- wurtzite zinc monoxide, vacancy-assisted diffusion of substitutional Ti on Zn sites, net charge 0: CCSD(T) embedded in RPA+ (remark: this method missed its lab check) migration energy barrier E_m within the (0 0 1) plane 1.50 eV
- RhI3 (C2/m): r2SCAN+rVV10 electron affinity of the monolayer 4.34 eV, vertical distance between the top and bottom atoms of a layer 3.02 Å, lattice strain on going from bulk to free-standing monolayer 0.0 %, bulk layer spacing d 6.51 Å, shortest interlayer contact 4.06 Å
- Th2S5 (Pbcn, No. 60), As substituting for S, Wyckoff position 8d at (0.1, 0.4, 0.15): HSE06 (remark: further charges may be stable) (0/3+) thermodynamic transition level above the valence band edge 0.54 eV, (0/3+) thermodynamic transition level below the conduction band edge 2.20 eV, acceptor ionization energy (1-/0) 0.65 eV, (1-/0) thermodynamic transition level below the conduction band edge 2.09 eV
- MoO0.744S1.256 (R3m, No. 160), randomly substituted solid solution: r2SCAN+rVV10 heat of formation -1.34 eV/atom
- neodymium oxide chloride (NdOCl) (P4/nmm, No. 129), O monovacancy: r2SCAN with HSE06 band edges (remark: further charges may be stable; 4f levels left out) (1+/2+) thermodynamic transition level above the valence band edge 3.20 eV, (1+/2+) thermodynamic transition level below the conduction band edge 2.87 eV, (0/1+) thermodynamic transition level above the valence band edge 4.20 eV, donor ionization energy (0/1+) 1.87 eV
- AlICl6 (P21, No. 4), Ti substituting for Al: r2SCAN+rVV10 with HSE06 band edges (1-/1+) thermodynamic transition level above the valence band edge 1.58 eV, (1-/1+) thermodynamic transition level below the conduction band edge 1.84 eV
- Ga4TiO8(001) slab (C2/m, No. 12), outermost layer O, subsurface Ga, from the bulk band edges: r²SCAN CBM depth below vacuum 5.55 eV
- BAs (F-43m), Pd migration by the interstitial mechanism, zinc-blende, charge 0: HSE06 energy barrier for three-dimensional migration 1.09 eV
- tetragonal strontium titanium trioxide, interstitial Pt diffusion, doubly positive: r²SCAN energy barrier for three-dimensional migration 3.53 eV
- BN (F-43m), neutral N vacancy, N-rich: r²SCAN formation energy E_f 8.44 eV
- Tb0.5Lu0.5VO4 (I41/amd, No. 141), randomly substituted solid solution: HSE06 (remark: 4f levels left out) theoretical VBM–CBM gap 4.48 eV [measured: undoped Lu0.5Tb0.5VO4 (alloy, I41/amd): band gap = 3.0 eV (diffuse reflectance)]
- zincblende cadmium(II) telluride, interstitial Na diffusion, singly positive: r²SCAN energy barrier for three-dimensional migration 0.59 eV